When cubic Gd<sub>2</sub>NH<sub>3</sub> (Pn-3m) is calculated with DFT-r2SCAN, the mean atomic volume is 12.9 Å^3/atom. When W4TeS7 (R3m) is calculated with r2SCAN+D4, the bulk modulus is 50 GPa. When the (110) triclinic Al<sub>7</sub>RhO<sub>12</sub> surface (P-1) is calculated with DFT-r2SCAN, the IP is 5.89 eV. When Ba6Ca2La6AgW6O36 (P-1) is calculated with r2SCAN+U+rVV10, the bulk modulus is 108 GPa. When trigonal CuAl<sub>5</sub>O<sub>9</sub> (P-3) is calculated with DFT-r2SCAN, the bulk modulus is 246 GPa. When the (100) monoclinic Ge<sub>11</sub>RuSi<sub>12</sub>O<sub>48</sub> surface (C2) is calculated with DFT-r2SCAN (remark: perhaps lowered by a distortion), the E<sub>surf</sub> is 1.18 J/m^2. We ran DFT-r2SCAN on tetragonal RuSi<sub>2</sub>O<sub>6</sub> (P4<sub>2</sub>/mnm) and found that its E<sub>form</sub> is -2.25 eV atom⁻¹. When cubic RbPd<sub>2</sub> (Fd-3m) is calculated with DFT-PBEsol, the shear modulus of elasticity is 34 GPa and the E is 89 GPa. We ran DFT-r2SCAN on the (20-21) hexagonal La<sub>3</sub>Ni<sub>2</sub>RuAl<sub>3</sub> surface (P-62m) (nonmagnetic calculation) and found that its E<sub>surf</sub> is 1.10 J/m^2. We ran r2SCAN+rVV10 on a neutral vacancy on the Y sublattice (VY) in orthorhombic BaY<sub>2</sub>Te<sub>4</sub> (Pnma) (Y-rich) and found that its ΔE<sub>f</sub> is 6.67 eV. We ran r2SCAN+rVV10 on rhombohedral V<sub>6</sub>MoSe<sub>11</sub>S<sub>3</sub> (R3) (remark: the magnetic order is undecided) and found that its maximum atomic magnetic moment μ<sub>max</sub> is 0.93 μ_B, its magnetic polarization J is 0.16 T and its energy of the lowest non-ferromagnetic order relative to the ferromagnetic state is -1 meV per magnetic atom. We ran DFT-r2SCAN on rhombohedral CaY<sub>7</sub>Si<sub>8</sub>Te<sub>24</sub> (R3) and found that its volumetric mass density is 4.71 g/cm3, its formation energy with respect to competing phases is 32 meV/atom, its cohesion energy is 3.96 eV atom⁻¹ and its density of states at the Fermi energy is 0.39 per eV per atom. When the (010) orthorhombic ZrSb surface (Cmcm) is calculated with DFT-r2SCAN, the E<sub>surf</sub> is 0.64 J/m^2. We ran r2SCAN+rVV10 on the (1-10) surface of Ba2PdH4 (P1) and found that its E<sub>surf</sub> is 0.71 J/m^2. We ran r2SCAN+U on a neutral vacancy on the O sublattice (VO) in garnet Y<sub>3</sub>Fe<sub>3</sub>Sc<sub>2</sub>O<sub>12</sub> (O-rich) and found that its ΔE<sub>f</sub> is 4.79 eV. We ran DFT-r2SCAN on olivine-type calcium orthogermanate and found that its mean atomic volume is 14.4 Å^3/atom. In experiments on Ca2GeO4 (Pnma), the volume is 14.46 Å³/atom (295 K, diffraction). We ran r2SCAN+rVV10 on orthorhombic Ca<sub>4</sub>(CN<sub>2</sub>)N<sub>2</sub> (Pnma) and found that its E<sub>form</sub> is -1.02 eV atom⁻¹. We ran DFT-r2SCAN on MoSeCl (F-43m) and found that its volumetric mass density is 5.56 g/cm3, its formation energy with respect to competing phases is 57 meV/atom and its cohesion energy is 4.06 eV atom⁻¹. When cubic potassium tantalate (KTaO<sub>3</sub>) (Pm-3m) (temperature: 300) is calculated with DFT-r2SCAN, the κ<sub>L</sub> along the highest-κ direction at 300 K (r2SCAN, BTE) is 9.43 W/m·K, the r2SCAN-BTE orientationally averaged lattice thermal conductivity at 300 K in the isotopically pure limit is 9.48 W/m·K, the τ<sub>4ph</sub>⁻¹/τ<sub>tot</sub>⁻¹ for heat-carrying modes (r2SCAN-BTE, T = 300 K) is 27.0 %, the κ-weighted median phonon MFP (r2SCAN, BTE, 300 K) is 5.7 nm, the BTE-calculated LTC along the a axis at 300 K using r2SCAN is 9.43 W/m·K and the lattice contribution to the thermal conductivity along b at 300 K (Boltzmann transport, r2SCAN meta-GGA) is 9.43 W/m·K. When KTaO3 (Pm-3m) is measured, the thermal conductivity is 13.4 W/(m K) (300 K, 3-omega). When the (100) surface of CrSi11O25 (P2) (no spin) is calculated with DFT-r2SCAN (remark: may be polar), the E<sub>surf</sub> is 1.34 J/m^2. We ran r2SCAN+U on rhombohedral La<sub>7</sub>MgMn<sub>4</sub>Fe<sub>3</sub>O<sub>24</sub> (R3) and found that its volumetric mass density is 6.35 g/cm3 and its formation energy with respect to competing phases is 9 meV/atom. When monoclinic NaMg<sub>2</sub>Al<sub>2</sub>PTe<sub>4</sub> (P2<sub>1</sub>) is calculated with DFT-r2SCAN, the total magnetic moment per atom is 0.00 μB per atom. When triclinic Cs<sub>4</sub>Cd<sub>6</sub>S<sub>9</sub> (P-1) is calculated with DFT-r2SCAN, the mean atomic volume is 30.0 Å^3/atom. When a neutral vacancy on the O sublattice (VO) in triclinic NaSr<sub>15</sub>Ir<sub>8</sub>Ta<sub>8</sub>O<sub>48</sub> (P1) (O-rich) is calculated with DFT-r2SCAN, the ΔE<sub>f</sub> is 3.66 eV.